DFT results

tetragonal Hf<sub>4</sub>NbN<sub>4</sub> (space group I4/m) was studied in HSE06, where its volume equals 12.5 Å³/atom. Within HSE06, tetragonal Nb<sub>8</sub>Ti (space group I4/mmm) (-3.6% biaxial strain in the (100) plane) is found to have a density of states within about 0.2 eV of the Fermi level of 1.163 states/eV per atom, an energy relative to the unstrained cell of 38.06 meV/atom and a mean in-plane stress, positive in tension of -9.497 GPa. cubic CrCo<sub>3</sub> (space group Pm-3m) was studied in PBEsol, where its elastic constant C44 equals 217.0 GPa, its Poisson's ratio (Hill average) equals 0.254, its longitudinal speed of sound in a polycrystal equals 7.469 km/s, its transverse speed of sound in a polycrystal equals 4.290 km/s and its elastic Debye temperature equals 656.5 K. Within optB88-vdW, r-boron nitride (space group R3m) is found to have a hole mass (harmonic mean over directions) of 0.944 m_e. tetragonal GaScB<sub>2</sub>N<sub>4</sub> (space group I-4m2) was studied in HSE06, where its computed smallest direct gap equals 2.108 eV. Within HSE06, orthorhombic BiSbOTe<sub>2</sub> (space group Cmc2<sub>1</sub>) (remark: doubtful: it includes the strain energy of another functional's geometry) is found to have a formation energy of -0.35 eV/atom. Within M06-SX, BaNb2O6 (space group Pmma) is found to have a computed smallest direct gap of 4.510 eV and a median energy of the optical transitions of 9.121 eV. In the lab, BaNb2O6 (C2221) shows a band gap of 3.84 eV (powder, diffuse reflectance). Within WC, beta-brass (CuZn) (-0.75% biaxial strain in the (111) plane) is found to have a density of states within about 0.2 eV of the Fermi level of 0.242 states/eV per atom, a mean Fermi velocity of 13.00 10⁵ m/s, an energy relative to the unstrained cell of 1.441 meV/atom and a mean in-plane stress, positive in tension of -2.157 GPa.